Simulation summary

Crystal  Space group  Method  Result  experimental value
Ba3Ti3O6(BO3)2  P-62m  DFT (r2SCAN)  volume 13 Å³/atom  volume = 13.03 Å³/atom (diffraction)
Ba2Hg  I4/mmm  DFT (r2SCAN)  plasma energy in r2SCAN 3.56 eV; resistivity at 300 K of a square wire 8 nm wide in r2SCAN 49.5 μΩ cm; phonon-limited resistivity at 77 K by Ziman's formula in r2SCAN 9.29 μΩ cm; rise of the phonon-limited resistivity with temperature at 300 K in r2SCAN 0.34 % per K; Drude lifetime of the electrons at 300 K in r2SCAN 9.9 fs; ratio of the highest to the lowest resistivity by direction 1.22  -
KNb6S8  P-3  r²SCAN+rVV10  net magnetic moment 0.0 μB/atom  -
Sr2Mg2Rh  P4/nmm  DFT (r2SCAN)  density 3.12 g/cm³; energy above competing phases 77 meV/atom; cohesive energy 2.68 eV/atom; states at Fermi level 0.47 per eV per atom  -
TlSbSe2  C2/c  DFT (r2SCAN)  volume 31 Å³/atom  TlSbSe2 (Cmmm): volume = 28.21 Å³/atom (diffraction)
SrAlSiN3  Cc  DFT (r2SCAN)  hydrostatic piezoelectric coefficient 1.1 pC/N; largest piezoelectric shear coefficient 7.4 pC/N; largest coupling of a shear thickness vibration 4.1 %  -
fluorite thoria  -  hybrid DFT (HSE06)  calculated least direct gap 6.23 eV; density 10.09 g/cm³; energy above competing phases -356 meV/atom  band gap = 5.4 eV (fluorite (cubic), single crystal, spectroscopic ellipsometry), density = 10 g/cm³ (face-centered cubic, 298 K, x-ray)
sodium hexafluorocobaltate(III)  P21/c  r²SCAN+U  volume 12 Å³/atom  -